Computed values

CdGa2GeAs4 (space group Pmn21); r²SCAN+rVV10; calculated band gap 0.6 eV
CaAlO(BO3) (space group Pccn); DFT-r2SCAN; calculated band gap 5.5 eV
Ti2Nb2O9 (space group Pmmn); DFT-HSE06; calculated band gap 4.2 eV
In2AsP (space group I-42d); r²SCAN+rVV10; calculated band gap 0.6 eV
Al2Si2O7 (space group P-1); DFT-HSE06; calculated band gap 7.0 eV
platinum tin oxide PtSnO4 (space group Pmn21); DFT-HSE06; calculated band gap 3.2 eV
Y4CdMo3O16 (space group P2/c); DFT-r2SCAN; calculated band gap 2.1 eV
Cu2AlO4 (space group P2/m); r²SCAN+U; calculated band gap 1.4 eV
Mg2Be4CN2F2 (space group I4/mmm); DFT-HSE06; calculated band gap 0.0 eV
CaHfO3 (space group R3c); DFT-HSE06; calculated band gap 6.4 eV
vanadium dioxide fluoride (VO2F) (space group P63/m), start: r²SCAN; GW (G0W0 from r²SCAN); calculated band gap 5.0 eV
indium thiobromide (InSBr) (space group P21/c); DFT-HSE06; calculated band gap 3.5 eV
aluminum boride Al2B (space group P-3m1); DFT (LDA); calculated band gap 0.0 eV
magnesium germanide Mg3Ge2 (space group R-3c); DFT-r2SCAN; calculated band gap 0.0 eV
CsAl3GeSb2 (space group P42/mmc); DFT-HSE06; calculated band gap 0.3 eV
copper niobium oxide CuNb3O8 (space group P-1); DFT-HSE06; calculated band gap 1.9 eV; vs measured: CuNb3O8 (P21/c): band gap = 1.27 eV (powder, optical absorption edge)
Mo3Sb4AsTe2 (space group I4/mmm); HSE06 with spin-orbit coupling; calculated band gap 1.1 eV
LiAuGe2Cl6 (space group P1); DD-r²SCANH with spin-orbit coupling; calculated band gap 5.6 eV
rubidium silver oxide Rb12Ag3O5 (space group P321); r²SCAN+rVV10; calculated band gap 0.0 eV
potassium metazirconate (K2ZrO3) (space group Pnma); HSE06+D3; calculated band gap 5.5 eV
potassium bismuth niobium oxide K2BiNbO6 (space group Fm-3m); G0W0 with spin-orbit coupling; calculated band gap 2.4 eV
Cu2CdSiTeSe3 (space group Cm); r²SCAN+rVV10; calculated band gap 0.7 eV
cubic La2O3 (space group Ia-3); an optimally tuned hybrid with spin-orbit coupling; calculated band gap 5.6 eV; vs measured: La2O3 (C-form, Ia-3): optical gap = 5.6 eV (film, onset of strong absorption, UV absorption edge)
barium tantalum niobium selenide BaTaNbSe4 (space group Pbcm); DFT-HSE06; calculated band gap 1.0 eV
thallium gallium oxide TlGaO3 (space group P63/mmc); DFT-r2SCAN; calculated band gap 0.7 eV
aluminum tungsten oxide Al6WO12 (space group R-3); DFT-HSE06; calculated band gap 4.2 eV
lead ruthenium oxide Pb2Ru2O7 (space group Ima2); DFT-HSE06; calculated band gap 0.3 eV
Nd4Zn12PbSnGe4 (space group Pmm2); DFT-r2SCAN (remark: 4f levels left out); calculated band gap 0.0 eV
wolframite-type scandium orthotantalate; DD-r²SCANH with spin-orbit coupling; calculated band gap 6.6 eV
strontium zinc arsenide Sr2ZnAs2 (space group Ibam); DFT-HSE06; calculated band gap 1.1 eV
magnesium gallium tin arsenide MgGa2SnAs4 (space group I-4); r²SCAN+rVV10; calculated band gap 0.6 eV
HfZr2GeO8 (space group I-42m); DFT-HSE06; calculated band gap 5.8 eV